First-principles data

## Cd4SnTe5 (R3m)
r²SCAN results
average volume per atom: 37 Å³/atom

## VClBr3 (Pmn21)
SCAN+rVV10 results
average volume per atom: 32 Å³/atom

## SnGe5N8 (F-43m), +0.8% biaxial strain in the (001) plane
GGA-PBEsol results
average volume per atom: 11 Å³/atom

## ZnBiI (Cmcm)
BEEF-vdW results
average volume per atom: 40 Å³/atom

## Hf2PTe2 (C2/m)
BEEF-vdW results
average volume per atom: 26 Å³/atom

## Zr3As4 (I-43d)
HSE results
average volume per atom: 19 Å³/atom

## LaSbAs (P-6m2)
optB88-vdW results
average volume per atom: 28 Å³/atom

## Ti3TaIn2 (P4/mmm), at 5 GPa
MACE-MPA-0 (machine-learned potential) results
average volume per atom: 18 Å³/atom

## MoVIr2 (P4/mmm)
PET-OMat-S (machine-learned potential) results
average volume per atom: 14 Å³/atom

## Ag3P (Pmmn)
r²SCAN results
average volume per atom: 17 Å³/atom

## Zr2Ge (P4/nmm)
HSE results
average volume per atom: 20 Å³/atom

## Mg2SrS3 (P-3m1)
WC results
average volume per atom: 21 Å³/atom

## GeP2 (Pa-3)
rev-vdW-DF2 results
average volume per atom: 18 Å³/atom

## Ba3Ca3SeS5 (Cm)
r2SCAN-L results
average volume per atom: 28 Å³/atom

## LuPd (Cmcm)
HSE results
average volume per atom: 21 Å³/atom
experiment: LuPd (Pm-3m): volume = 20.04 Å³/atom (diffraction)

## ordered In0.75Ga0.25P0.25Sb0.75 (Amm2)
r2SCAN+D3(BJ) results
average volume per atom: 31 Å³/atom

## KMg4SbBi2 (P4/mmm), +2.4% uniaxial strain along [001]
GGA-PBEsol results
average volume per atom: 31 Å³/atom

## Na4OBrI (I4mm)
HSE results
average volume per atom: 23 Å³/atom

## TiCo2Al3 (P4/mmm)
HISS results
average volume per atom: 13 Å³/atom

## ordered In0.75Ga0.25P (R3m)
r²SCAN results
average volume per atom: 24 Å³/atom

## LiSr2O6I (R-3)
SevenNet-l3i5+D3(BJ) (machine-learned potential) results
average volume per atom: 13 Å³/atom

## Li3Cl2At (Imm2)
GGA-PBEsol results
average volume per atom: 24 Å³/atom

## NaScSTe (Cc)
GGA-PBEsol results
remark: doubtful: it relaxed to a cell whose proportions differ from the given one's by over 8%
average volume per atom: 25 Å³/atom

## ZnIr2Sn2 (P-3m1)
HSE results
average volume per atom: 18 Å³/atom

## GeHf2C3 (P3m1)
MACE-MPA-0 (machine-learned potential) results
average volume per atom: 15 Å³/atom

## Fr2Ag2TiTe4 (C222)
GGA-PBEsol results
average volume per atom: 35 Å³/atom

## RbK3Cu4O4 (Imm2)
r2SCAN+D4 results
average volume per atom: 22 Å³/atom

## Sr4AlGa3O10 (Fmm2)
GGA-PBEsol results
average volume per atom: 13 Å³/atom

## KCu3SSe (P3m1)
r²SCAN results
average volume per atom: 24 Å³/atom

## BaAl2O4 (C2)
MS0 results
average volume per atom: 15 Å³/atom
experiment: BaAl2O4 (P6322): volume = 14.82 Å³/atom (diffraction)

## monoclinic Ga2S3 (Cc), +1.2% biaxial strain in the (001) plane
r²SCAN results
average volume per atom: 22 Å³/atom
experiment: unstrained Ga2S3 (Cc): volume = 21.34 Å³/atom (294 K, diffraction)

## FeIr5 (Cmmm), +1.2% uniaxial strain along [100]
r²SCAN results
average volume per atom: 14 Å³/atom